AgPdY (Cmcm, orthorhombic) / r2SCAN+rVV10 / magnetic moment per atom: 0.00 μB per atom
KCrSnS4 (Pm), (11-2) surface / DFT-r2SCAN / surface formation energy: 0.35 J m-2
Lu3Al5O12 (Ia-3d) / DFT-r2SCAN / bulk modulus K: 194 GPa; vs expt.: bulk modulus = 189 GPa (single crystal, from single-crystal elastic constants)
SnCsSe3 (P-1, triclinic) / derived from AMSET without the carriers' screening of phonons (r2SCAN's bands fitted to HSE06's, with spin-orbit coupling), and from the phonons' Boltzmann equation (r2SCAN+rVV10) / ZT_max (p-type, T = 900 K, κ_ph scaled from 300 K): 0.52
GaYN2 (Pmc21, orthorhombic) / DFT-HSE06 / aa component of the lattice thermal conductivity tensor at 300 K (phonon Boltzmann equation, DFT-HSE06): 20.90 W/m-K / κ_ph,b (300 K, HSE06 BTE): 12.51 W/m-K / lattice part of the thermal conductivity parallel to c at 300 K (Boltzmann transport theory, HSE06 hybrid DFT): 20.87 W/m-K / phonon mean-free-path at a normalised accumulated thermal conductivity of 0.5 at 300 K (Peierls–Boltzmann equation, HSE06): 49.0 nm / average lattice thermal conductivity without isotope scattering at 300 K from the Boltzmann transport equation using HSE06: 18.25 W/m-K / 4ph share of the total scattering rate of heat-carrying phonons at 300 K (HSE06 phonon BTE): 7.2 %
SnRb2As2(130) surface (Ibam, orthorhombic) / r2SCAN+rVV10 / surface formation energy: 0.30 J m-2
LiBO2 (I-42d) / DFT-r2SCAN / average sound velocity v_m: 7.06 km/s / maximum sound velocity over all directions: 11.66 km/s / minimum sound velocity over all directions: 4.80 km/s / Z_ac (polycrystalline): 31.1 MRayl / Cahill minimum thermal conductivity κ_min at 300 K: 1.93 W/m-K
InAl2As3 (Cc) / HSE06 with spin-orbit coupling where it matters, at 300 K / HSE06 density-of-states hole mass m_dh: 0.73 m₀
Ga5P3Se3 (Pmm2) / r2SCAN+rVV10 / average volume per atom: 22.1 Å³ per atom
GaSe2 (P-1, triclinic) / DD-r2SCANH with spin-orbit coupling / minimum direct energy gap less the fundamental gap with the dielectric-dependent hybrid DD-r²SCANH: 0.02 eV
hexagonal GaYO3 (P63cm, hexagonal) / DFT-r2SCAN / energy separation to the next conduction band at the CBM: 1.18 eV / minimum energy spacing between the highest and second-highest valence bands near the band edge: 0.00 eV / hole effective mass in the lightest direction: 2.29 m₀ / hole effective mass in the heaviest direction: 5.77 m₀ / energy separation between the VBM and the opposite-spin valence band edge: 0.00 eV / energy separation to the next band at the valence band maximum: 0.12 eV
Ba5Sb3O (I4/mcm, tetragonal) / DFT-HSE06 / calculated band gap: 0.55 eV
potassium trimolybdate (K2Mo3O10) (C2/c, monoclinic) / DFT-r2SCAN / average volume per atom: 16.3 Å³ per atom; vs expt.: volume = 16.02 Å³/atom (diffraction)
Ti6O2N (P-31m, trigonal) / isotropic Eliashberg theory in r2SCAN / r2SCAN superconducting transition temperature from isotropic Eliashberg theory including any spin-orbit correction: 6.3 K
RhNb5Ta6(100) surface (Immm, orthorhombic) / DFT-PBEsol / work function Φ: 4.67 eV
Cu2Ba3O5 (Immm, orthorhombic) / DFT-r2SCAN / modulus of elasticity in shear: 47 GPa / modulus of elasticity: 120 GPa
strontium yttrium tantalate (Sr2YTaO6) (I4/m, tetragonal) / DFT-HSE06 / average volume per atom: 14.1 Å³ per atom; vs expt.: Sr2YTaO6 (P21/c): volume = 14.04 Å³/atom (293 K, diffraction)
PbS3(001) surface (P21/m, monoclinic) / r2SCAN+rVV10 / surface formation energy: 0.18 J m-2
V2Pt4O9 (C2/c, monoclinic) / r2SCAN+U / bulk modulus K: 105 GPa
potassium tetracyanoplatinate(II) (K2Pt(CN)4) (Pccn, orthorhombic) / DFT-HSE06 / calculated minimum direct energy gap: 3.77 eV / calculated E_g (with SOC): 3.56 eV / crystallographic density D_x: 2.70 g/cc / signed distance to the hull of all other phases (positive above): -9 meV atom⁻¹
CuAu-ordered GaAlAs2 (P-4m2) / DFT-r2SCAN / crystallographic density D_x: 4.48 g/cc / signed distance to the hull of all other phases (positive above): 4 meV atom⁻¹ / E_coh per atom: 3.58 eV atom⁻¹
cubic zirconium trialuminide, spin-orbit: if heavy / DFT-r2SCAN / Allen-Dynes logarithmic average frequency ω_ln (r2SCAN, any SOC correction included): 24.5 meV / defect-free London length λ_L calculated with r2SCAN, including the spin-orbit correction if any: 34 nm / intrinsic coherence length ξ_0 (r²SCAN, SOC-corrected where applicable): 1870 nm / λ⟨ω²⟩ (r2SCAN, with any SOC correction): 299 meV²
VPdO4 (I41md, tetragonal) / DFT-r2SCAN / average volume per atom: 10.2 Å³ per atom
cubic VSrO3 / r2SCAN+DMFT at 600 K / sensitivity of the electrical resistivity to a factor-of-ten decrease in the assumed scattering rate: 73 %
CdZn2Se3 (Cc) / r2SCAN+rVV10 / average volume per atom: 24.2 Å³ per atom
AlMgRbF6 (Imma, orthorhombic) / r2SCAN+rVV10 / magnetic moment per atom: 0.00 μB per atom
W4Nb (C2/m, monoclinic) / r2SCAN, for the best-conducting or the mean polarisation (remark: above a zero of ε1 at 2.16 eV that is too damped to count) / lowest plasmon energy (best-conducting or mean polarization): 15.44 eV
Ru3Rh7 (C2/m) / DFT-r2SCAN / modulus of elasticity in shear: 181 GPa / modulus of elasticity: 452 GPa
CuGeON (Pmc21, orthorhombic) / DFT-r2SCAN / calculated band gap: 1.17 eV
CuHf2Si2(211) surface (P4/mbm, tetragonal) / DFT-r2SCAN / surface formation energy: 1.76 J m-2
PtSeO4 (C2/c) / DFT-r2SCAN / ΔH_f: -0.47 eV atom⁻¹
n = 3 Ruddlesden-Popper Ti3Ca4O10 / the Bethe-Salpeter equation (on r2SCAN's bands) / E_b^BSE (lowest singlet exciton): 0.435 eV